DFT results

Ti (space group P6/mmm) by GGA-PBEsol → lattice constant a 4.515 Å, lattice constant c 2.799 Å, density 4.825 g/cm³, mean distance to the nearest neighbour 2.671 Å, shortest distance from Ti to its first shell of neighbours 2.607 Å, longest distance from Ti to its first shell of neighbours 2.959 Å [expt.: a = 4.62, c = 2.829 Å (300 K, X-ray diffraction); Ti (P63/mmc): density = 4.5 g/cm³ (298 K)]
AgAl3 (space group I4/mmm) by GGA-PBEsol → lattice constant a 4.038 Å, lattice constant c 8.066 Å, density 4.768 g/cm³, mean distance to the nearest neighbour 2.854 Å
rock-salt ScN (space group Fm-3m) by GGA-PBEsol → lattice constant a 4.465 Å, density 4.399 g/cm³, mean distance to the nearest neighbour 2.233 Å, mean distance from N to its 6 nearest neighbours 2.233 Å [expt.: a = 4.501 Å (rock-salt, relaxed), density = 4.21 g/cm³ (cubic, theoretical density)]
Ti2AlC MAX phase (space group P63/mmc) by GGA-PBEsol → lattice constant a 3.038 Å, lattice constant c 13.63 Å, density 4.107 g/cm³, mean distance to the nearest neighbour 2.285 Å, shortest distance from Al to its first shell of neighbours 2.870 Å, longest distance from Al to its first shell of neighbours 3.038 Å [expt.: a = 3.058, c = 13.649 Å (polycrystal), density = 4 g/cm³ (polycrystal, 298 K)]
dolomite (CaMgC2O6) by GGA-PBEsol → lattice constant a 4.813 Å, lattice constant c 15.88 Å, density 2.884 g/cm³, mean distance to the nearest neighbour 1.477 Å [expt.: a = 4.84, c = 15.95 Å (dolomite), density = 2.9 g/cm³ (dolomite, 298 K, approximate)]
YScInN3 (space group P3m1) by GGA-PBEsol → lattice constant a 3.322 Å, lattice constant c 7.950 Å, density 6.353 g/cm³, mean distance to the nearest neighbour 2.306 Å
BN (space group P-6m2) by rev-vdW-DF2 → lattice constant a 2.512 Å, lattice constant c 6.522 Å, density 2.312 g/cm³, mean distance to the nearest neighbour 1.450 Å, shortest distance from N to its first shell of neighbours 1.450 Å, longest distance from N to its first shell of neighbours 1.450 Å [expt.: a = 2.504, c = 6.661 Å (α, hexagonal); BN (phase not stated): density = 2.3 g/cm³ (ceramic, 298 K)]
B1 ZrN, under 10 GPa by GGA-PBEsol → lattice constant a 4.502 Å, density 7.659 g/cm³, mean distance to the nearest neighbour 2.251 Å, shortest distance from Zr to its first shell of neighbours 2.251 Å, longest distance from Zr to its first shell of neighbours 2.251 Å, change in volume -3.394 % [expt.: ZrN (cubic, Fm-3m) at ambient pressure: a = 4.56 Å (298 K), density = 7.3 g/cm³ (293 K)]